DFT results

betaII-Li$_2$MnSiO$_4$; HSE06 hybrid DFT; volume: 10.5 Å³/atom [measured: volume 10.52 Å³/atom (295 K, diffraction)]
(1 0 2)-oriented Ti$_2$MnNiSi$_2$ surface (space group Pmn2$_1$); r2SCAN+rVV10; specific surface energy: 2.61 J m⁻²